## YKS$_2$ (R$\bar{3}$m), with the lattice vectors of KBiS$_2$
WC results
theoretical band gap: 2.35 eV
measured: YKS2 (R-3m): band gap = 4.01 eV (doped, band edge in photoluminescence excitation)

## AlGaN$_2$ (P3m1), -1% biaxial strain parallel to (11$\bar{2}$0)
PBE+D3 results
theoretical band gap: 2.87 eV

## Ir$_3$Cu (Pm$\bar{3}$m)
RPBE results
theoretical band gap: 0.00 eV

## SrZn5 (P6/mmm), on the lattice of LaZn5
PBEsol+D3(BJ) results
theoretical band gap: 0.00 eV

## hexagonal lanthanum oxysulfide (P$\bar{3}$m1), +0.8% biaxial strain parallel to (0001)
PBE+D3(BJ) results
theoretical band gap: 3.10 eV

## hexagonal sodium antimonide
r²SCAN results
theoretical band gap: 1.00 eV
measured: band gap = 1.1 eV (hexagonal, n-type photocathode)

## Li$_2$CaGeO$_4$ (lithium calcium germanate) (I$\bar{4}$2m)
PBEsol+D3 results
theoretical band gap: 4.14 eV

## Sn$_3$In (I4/mmm)
RPBE results
theoretical band gap: 0.00 eV